{"formula": "WTiSSe3", "sg": "C2/m", "case": "at 1 GPa", "xc": "r²SCAN+D3(BJ)", "V/N [Å³/atom]": 20}
{"formula": "tetragonal RuCrV6", "sg": "P4/mmm", "xc": "DFT-r2SCAN", "V/N [Å³/atom]": 13}
{"formula": "tetragonal Ni4Cu3Co", "sg": "P4/mmm", "xc": "EAM (force field)", "V/N [Å³/atom]": 11}
{"formula": "tetragonal Ga6AuCa", "sg": "P4/mmm", "case": "under biaxial strain of +1.5% in the (001) plane", "xc": "DFT-PBEsol", "V/N [Å³/atom]": 20}
{"formula": "rhombohedral PtSnHfSe6", "sg": "R3", "case": "at 1 GPa", "xc": "HSE06+D3", "V/N [Å³/atom]": 24}
{"formula": "tetragonal Al2Ta2Ti", "sg": "P4/mbm", "xc": "r²SCAN+SOC", "V/N [Å³/atom]": 17}
{"formula": "hexagonal In2CuAu", "sg": "P-6m2", "xc": "DFT-r2SCAN", "V/N [Å³/atom]": 20}
{"formula": "cubic SnMg7", "sg": "Fm-3m", "xc": "DFT-r2SCAN", "V/N [Å³/atom]": 22}
{"formula": "orthorhombic ordered Zn0.5Cd0.5S0.5Se0.25Te0.25", "sg": "Fmm2", "xc": "Stillinger-Weber (force field)", "V/N [Å³/atom]": 25}
{"formula": "tetragonal In2Zn5O8", "sg": "I-4m2", "xc": "DFT-PBEsol", "V/N [Å³/atom]": 13}
{"formula": "triclinic Sn4Au5AgSb4", "sg": "P-1", "xc": "DFT-r2SCAN", "V/N [Å³/atom]": 25}
{"formula": "Bi4SSeTe4", "sg": "Cm", "xc": "rVV10", "V/N [Å³/atom]": 33}
{"formula": "Ti2S3Te", "sg": "P3m1", "case": "at 2 GPa", "xc": "LDA+SOC", "V/N [Å³/atom]": 18}
{"formula": "triclinic CuS2C2O6F6", "sg": "P-1", "case": "-1.5% [010] uniaxial strain", "xc": "SevenNet-0+D3(BJ) (machine-learned potential)", "V/N [Å³/atom]": 13, "experiment": "unstrained CuS2C2O6F6 (P-1): volume = 13.02 Å³/atom (diffraction)"}
{"formula": "monoclinic BiP", "sg": "C2/m", "case": "at 0.5 GPa", "xc": "DFT-PBEsol", "V/N [Å³/atom]": 27}
{"formula": "SrCa3Hf4Sb8", "sg": "R-3m", "case": "at 2 GPa", "xc": "DFT-r2SCAN", "V/N [Å³/atom]": 28}
{"formula": "monoclinic Zr3CaSr2O9", "sg": "Pm", "xc": "DFT-r2SCAN", "V/N [Å³/atom]": 14}
{"formula": "orthorhombic MoCrAs2", "sg": "Pmc2_1", "case": "at 8 GPa", "xc": "HSE12s", "V/N [Å³/atom]": 14}
{"formula": "tetragonal IrCo7", "sg": "P4/mmm", "xc": "DFT-HSE06", "remark": "doubtful: the cell isn't fully relaxed", "V/N [Å³/atom]": 12}
{"formula": "rhombohedral Mg2SrSb2O8", "sg": "R-3", "case": "under biaxial strain of +0.75% in the (0001) plane", "xc": "DFT-r2SCAN", "V/N [Å³/atom]": 13}
{"formula": "monoclinic TaBiBa2O6", "sg": "C2/m", "case": "+1.5% [001] uniaxial strain", "xc": "DFT (LDA)", "V/N [Å³/atom]": 15}
{"formula": "monoclinic MgCaO4", "sg": "P2_1/c", "xc": "DFT-HSE06", "V/N [Å³/atom]": 11}
{"formula": "GeC", "sg": "P63/mmc", "case": "-2.4% uniaxial strain along [0001]", "xc": "r²SCAN+rVV10", "V/N [Å³/atom]": 16}
{"formula": "rhombohedral Ga2Y2Sc3N7", "sg": "R3m", "case": "under biaxial strain of -2.4% in the (0001) plane", "xc": "DFT-PBEsol", "V/N [Å³/atom]": 11}